Compound & Symmetry & Case & experimental value & Theory & Result \\
\hline
SnTiS$_2$Se$_2$ & P2/m & cell parameters taken from SnHfS$_2$Se$_2$ & - & PBE+D3(BJ) & lowest zone-center optical phonon frequency (negative if imaginary) -75.90 1/cm \\
ω-Ti & - & - & C13 = 60.8 GPa (300 K, measured polycrystal stiffness), C33 = 228.4 GPa (300 K, measured polycrystal stiffness), C44 = 70.5 GPa (300 K, measured polycrystal stiffness); Ti (P63/mmc): Poisson's ratio = 0.32 (298 K), longitudinal speed of sound = 6.004 km/s (polycrystal, 298 K, ultrasonic); Ti (phase not stated): transverse speed of sound = 3125 m/s (polycrystal, 293 K, isotropic, unbounded solid) & PW91 & elastic constant C$_{13}$ 56.26 GPa; elastic constant C$_{33}$ 256.9 GPa; elastic constant C$_{44}$ 53.88 GPa; isotropic Poisson ratio (VRH) 0.276; longitudinal wave speed c$_L$ in a polycrystal 6.598 km/s; transverse acoustic velocity v$_T$ in polycrystalline form 3.672 km/s \\